Compound & Space group & Case & Functional & Remark & Result & experiment \\
\hline
Sr-åkermanite (MgO7Si2Sr2) & - & - & r2SCAN+rVV10 & - & volume 14 Å³ per atom & volume 13.81 Å³/atom (293 K, diffraction) \\
tetragonal HLaPdSi & P4/nmm & - & r2SCAN meta-GGA & - & volume 17 Å³ per atom & - \\
orthorhombic Se3Y2 & Fddd & - & r2SCAN+rVV10 & - & formation energy -2.2 eV per atom & - \\
cubic K2O6TeZr & Fm-3m & - & r2SCAN+rVV10 & - & magnetic moment 0.0 μB per atom & - \\
monoclinic Na5O5U & C2/m & - & r2SCAN meta-GGA & - & formation energy -2.3 eV per atom & - \\
karrooite (MgTi2O5) & Cmcm & - & phonons at Γ and the response to a field (r2SCAN+U) & - & static permittivity, as AMSET was given it 21.2; polar phonon's effective energy 84 meV & - \\
hexagonal Ga2Pd3Sr & P6/mmm & - & r2SCAN meta-GGA & - & magnetic moment 0.0 μB per atom & - \\
triclinic Cu2S3SeSiZn & P1 & temperature: 300 & r2SCAN meta-GGA & - & lattice thermal conductivity along c at 300 K by the Boltzmann equation in r2SCAN 5.53 W/(m K) & - \\
CsGdSe4 & P4/nbm & - & r2SCAN+rVV10 & - & volume 30 Å³ per atom & - \\
CdCo2O4 & Fd-3m & - & r2SCAN meta-GGA & - & shear modulus 60 GPa; Young's modulus 164 GPa & - \\
orthorhombic Cd2S3Zn & Imm2 & - & Boltzmann equation in the hybrid HSE06 & - & share of the lattice thermal conductivity that is tunnelling between modes at 300 K by the Boltzmann equation in HSE06 0.72 %; ratio of the best direction's lattice thermal conductivity to the worst's at 300 K by the Boltzmann equation in HSE06 1.13; lattice thermal conductivity in its worst direction at 300 K by the Boltzmann equation in HSE06 11.38 W/(m K); mean width of the phonons, as a share of their frequency, at 300 K by the Boltzmann equation in HSE06 1.03 %; mean lattice thermal conductivity in HSE06 at 300 K 12.16 W/(m K) & - \\
orthorhombic LiNi2Y6 & Immm & - & DFT (PBEsol) & - & bulk modulus 50 GPa & - \\
trigonal HfO6SrTe & P312 & - & r2SCAN meta-GGA & without LO-TO splitting & highest zone-center phonon 690 cm⁻¹ & - \\
α-Bi4P6Se18 & - & wavelength: 630, thickness: 600, diameter: 10, bias: 0.5, gap: HSE06, bands: semilocal, electron mobility: 10 & HSE06, with r2SCAN's spin-orbit correction & with an input set by hand & calculated band gap in the photodiode 1.56 eV & - \\
orthorhombic FeGd3O6 & Cmc2_1 & - & r2SCAN meta-GGA & - & density 7.47 g/cm³; energy above competing phases 0 meV/atom; cohesive energy 6.61 eV/atom & - \\
triclinic Ni3Fe2(SeO3)6·2H2O & P-1 & - & r2SCAN+U & - & shear modulus 29 GPa; Young's modulus 72 GPa & - \\
rhombohedral Co3Fe4Ge & R-3m & (10-14) facet & r2SCAN meta-GGA & - & surface energy 1.9 J/m² & - \\
rhombohedral Ga3Hf2Ni & R-3m & - & r2SCAN meta-GGA & - & largest atomic moment 0.47 μB; magnetisation 0.00 T; size of the spin polarisation at Fermi level 0.00 %; lead of parallel spins over the best other order -9 meV per magnetic atom & - \\
cubic Ba2BiO6Y & Fm-3m & - & HSE06+D3 & - & formation energy -2.6 eV per atom & - \\
wolframite InO4Ta & P2/c & - & DD-r2SCANH with spin-orbit coupling & - & calculated band gap 6.2 eV & - \\
monoclinic KNO2 & Cm & - & the Bethe-Salpeter equation for an X-ray absorption spectrum (on r2SCAN's bands) & - & cross-section at the first peak of the N K edge by the Bethe-Salpeter equation 7.35 Mb & - \\
BiCu3S3 & P212121 & - & r2SCAN+rVV10 & - & density 6.33 g/cm³; energy above competing phases 16 meV/atom; cohesive energy 3.74 eV/atom & density 6.19 g/cm³ (wittichenite, synthetic) \\
tetragonal CrFeO6Te & P-42_1m & temperature: 300 & r2SCAN meta-GGA & - & share of the heat-carrying phonons' scattering that is by four-phonon collisions at 300 K by the Boltzmann equation in r2SCAN 2.7 %; free path beyond which half of the heat is carried at 300 K by the Boltzmann equation in r2SCAN 96.9 nm & - \\
Y7ScO12 & C2/c & - & r2SCAN0 & - & magnetic moment 0.0 μB per atom & - \\
orthorhombic HgSe3Zn2 & Imm2 & temperature: 600, bands: hse06, carriers: electrons, doping: 19 & strained cells' levels (r2SCAN, without spin-orbit coupling) & - & electrons' deformation potential 5.5 eV & - \\
monoclinic Al6MgO10 & Cm & - & r2SCAN0 & - & calculated band gap 7.0 eV & - \\
tetragonal CaGe2Ni2 & I4/mmm & (105) facet, spin-restricted & r2SCAN meta-GGA & - & surface energy 1.2 J/m² & - \\
Cd2Ni3O8 & C2/m & - & r2SCAN+U & - & bulk modulus 163 GPa & - \\
clathrate-I Ge19I4Sb4 & - & (110) facet & r2SCAN meta-GGA & - & surface energy 0.5 J/m² & - \\
orthorhombic AsBePSi & I2_12_12_1 & (121) facet & r2SCAN meta-GGA & - & surface energy 1.1 J/m² & - \\
tetragonal Ni6SiTi & P4/mmm & - & r2SCAN, with independent particles & - & film's extinction coefficient k at 193 nm 1.93; film's refractive index n at 193 nm 1.41 & - \\
tetragonal CuGa7Sr2 & P-4m2 & (110) facet & r2SCAN meta-GGA & - & surface energy 0.9 J/m² & - \\